AgAlSe2 in Pna21 by DFT-r2SCAN -> mean atomic volume 24.7 Å3/atom; vs experiment: AgAlSe2 (I-42d): volume = 23.83 Å³/atom (diffraction)
HfIr₅Al₄ in No. 123 by DFT-r2SCAN -> mean atomic volume 14.2 Å3/atom
ordered Zn₀.₅Cd₀.₅O in No. 8 by DFT-HSE06 -> mean atomic volume 13.9 Å3/atom
Ni₂Pt₂Al₃Si₅ in No. 42 by DFT-PBEsol -> mean atomic volume 14.8 Å3/atom
NbAl2 in P2/m by MACE-MPA-0 (machine-learned potential) -> mean atomic volume 16.1 Å3/atom
Zr6RuTe2 in P-62m by HSE12s -> mean atomic volume 21.4 Å3/atom
melilite-type Be₂Y₂SiO₇ by DFT-HSE06 -> mean atomic volume 10.5 Å3/atom; vs experiment: volume = 10.50 Å³/atom (diffraction)
In₃Ge in No. 139 by DFT-r2SCAN -> mean atomic volume 24.6 Å3/atom
V₄Al₅ in No. 139 by vdW-DF2 -> mean atomic volume 14.9 Å3/atom
Bi₅SbS₉ in No. 8 by rev-vdW-DF2 -> mean atomic volume 25.9 Å3/atom
Hf₂WSi₂ in No. 127 by SevenNet-l3i5 (machine-learned potential) -> mean atomic volume 16.8 Å3/atom
ordered Mg₂Si₀.₅Ge₀.₅Se₄ in No. 216 by DFT-r2SCAN -> mean atomic volume 22.6 Å3/atom
SrCa2Au3 in P4/mmm by WC -> mean atomic volume 23.9 Å3/atom
NbWS₃Se in No. 1 by GFN1-xTB (tight binding) -> mean atomic volume 16.7 Å3/atom
ordered TiAuAl₁.₅Ga₀.₅ in No. 69 by PET-MAD-S 1.6 (machine-learned potential) -> mean atomic volume 15.6 Å3/atom
MgPd2Zn in P4/mmm by DFT-PBEsol -> mean atomic volume 14.4 Å3/atom
AlNbO4 in P2/c by DFT-HSE06 -> mean atomic volume 10.0 Å3/atom
MnAu₃ in No. 194 by SevenNet-l3i5 (machine-learned potential) (remark: not the ground state) -> mean atomic volume 17.0 Å3/atom
Pd4Cu3In2 in C2/m by DFT-r2SCAN -> mean atomic volume 14.9 Å3/atom
CoS2 in Pa-3 by DFT-PBEsol -> mean atomic volume 13.1 Å3/atom; vs experiment: volume = 14.16 Å³/atom (295 K, diffraction)
Hf₄Fe₂PdPtSb₄ in No. 82 by r2SCAN+rVV10 -> mean atomic volume 19.6 Å3/atom
Cs₂PbCl₂Br₂ in No. 139 by PET-OMat-S (machine-learned potential) -> mean atomic volume 43.0 Å3/atom
ordered Mg₁.₇₅Cd₀.₂₅Si in No. 215 by MS-PBEl -> mean atomic volume 21.5 Å3/atom
RhAuSn2 in P-3m1 by PET-OMAD-S (machine-learned potential) -> mean atomic volume 20.3 Å3/atom
Ba3Mg2Zn in P4/mmm by MACE-MPA-0 (machine-learned potential) -> mean atomic volume 38.5 Å3/atom
NbV₄Mn₅ in No. 123 by SevenNet-l3i5 (machine-learned potential) -> mean atomic volume 12.3 Å3/atom
MnCoPt2Pd2Ni10 in I4/mmm by DFT-r2SCAN -> mean atomic volume 12.0 Å3/atom
Mn2Se3 in R-3 by DFT-PBEsol -> mean atomic volume 17.7 Å3/atom
SrCa₆ in No. 148 by MACE-MPA-0 (machine-learned potential) -> mean atomic volume 43.5 Å3/atom
Ta2WB6 in R-3m by DFT-r2SCAN -> mean atomic volume 9.0 Å3/atom
Pb8Se5S in C2/m by DFT-HSE06 -> mean atomic volume 29.4 Å3/atom
YNi₄As₂ in No. 136 by MACE-MPA-0 (machine-learned potential) -> mean atomic volume 14.3 Å3/atom